Simulation summary

Be1 Fe2 Si1 (Fm-3m) (spin polarization neglected) was studied in r²SCAN, where its E_f equals -0.13 eV per atom.
Within r2SCAN+U, Ca7 Mn1 Ni12 O32 (Cm) is found to have an E_f of -1.54 eV per atom.
zinc-blende calcium sulfide was studied in r2SCANh, where its E_f equals -2.17 eV per atom. Experimentally, CaS (Fm-3m) has a formation enthalpy of -113.1 kcal/mol, or -2.452 eV/atom (crystalline solid, 298.15 K, weighted average of several studies, solution calorimetry and equilibria).
Within HSE06, Mg7 Ni1 O8 (P4/mmm) is found to have an E_f of -2.64 eV per atom.
Within r²SCAN, S1 Ta2 (Pbcm) is found to have an E_f of -0.71 eV per atom.
Co8 Mg1 Zr3 (R3m) was studied in r²SCAN, where its E_f equals -0.19 eV per atom.
Na2MnSnO4 (P2/m) was studied in r2SCAN+U, where its E_f equals -1.98 eV per atom.
Within r²SCAN, C2 Ca1 Co1 (Amm2) is found to have an E_f of -0.11 eV per atom.
As1 K1 Mg1 (P4/nmm) was studied in r²SCAN, where its E_f equals -0.85 eV per atom.
Ag3 La20 Li1 S32 (I-4) was studied in r2SCANh, where its E_f equals -2.34 eV per atom.
lithium titanium silicate (Li2TiSiO5) (P4/nmm) was studied in r²SCAN, where its E_f equals -2.96 eV per atom.
ZrW7S16 (R3m) was studied in HSE06+D3, where its E_f equals -0.93 eV per atom.
Within r²SCAN, columbite-type magnesium metavanadate is found to have an E_f of -2.65 eV per atom. Measurements on MgV2O6 (C2/m) find a formation enthalpy of -2200 kJ/mol (298 K, Kubaschewski's thermochemical tables).
ErCuAs2 (P4/nmm) was studied in r²SCAN, where its E_f equals -0.92 eV per atom.
n=2 Ruddlesden-Popper Rb2SrNb2O7 was studied in r²SCAN, where its E_f equals -2.86 eV per atom.
Within r2SCAN+rVV10, Cs2 F5 Ho1 (Pnma) is found to have an E_f of -3.81 eV per atom.
Within r²SCAN, N8 Sc7 Zr1 (Fm-3m) is found to have an E_f of -2.18 eV per atom.
Within r2SCAN+rVV10, Cu2 In2 S5 Zn1 (C2221) is found to have an E_f of -0.70 eV per atom.
Within r2SCAN+rVV10, Rh2 Sb1 (Pnma) is found to have an E_f of -0.37 eV per atom.
Within r2SCAN+rVV10, yttrium indium oxide (YInO3) (P63cm) is found to have an E_f of -2.91 eV per atom.
Al1 Si2 Y2 (Immm) was studied in PBEsol, where its E_f equals -0.80 eV per atom.
Within r²SCAN, Ag32 Nb1 Y31 (Im-3m) (spin polarization neglected) is found to have an E_f of -0.28 eV per atom.
Sn4 Y5 (Cmce) was studied in r²SCAN, where its E_f equals -0.89 eV per atom.
Within HSE06, As4 Ba3 In2 O16 (P21/c) is found to have an E_f of -1.96 eV per atom.
Within r²SCAN, He1 Mo20 W44 (Cm) (spin polarization neglected) is found to have an E_f of 0.09 eV per atom.
Within HSE06, Li2Cr3TiO8 (C2/m) is found to have an E_f of -2.44 eV per atom.
Within r2SCANh, O48 Se1 W11 Zn12 (C2) is found to have an E_f of -2.02 eV per atom.
Ag1 Au1 (R-3m) was studied in r2SCAN+rVV10, where its E_f equals -0.06 eV per atom. In the lab, Ag0.5Au0.5 (alloy, Fm-3m) shows a formation enthalpy of -0.95 kcal/mol (solid solution).
Al8 Pd4 Sr1 (I4/mmm) was studied in r2SCAN+rVV10, where its E_f equals -0.67 eV per atom.
Within r²SCAN, B5 Na3 O8 S1 (P21/c) is found to have an E_f of -2.35 eV per atom.
Within r²SCAN, AgMo6Se8 (R-3) is found to have an E_f of -0.56 eV per atom.
Al1 Pt6 Tb2 (C2/m) was studied in r2SCAN+rVV10, where its E_f equals -1.16 eV per atom.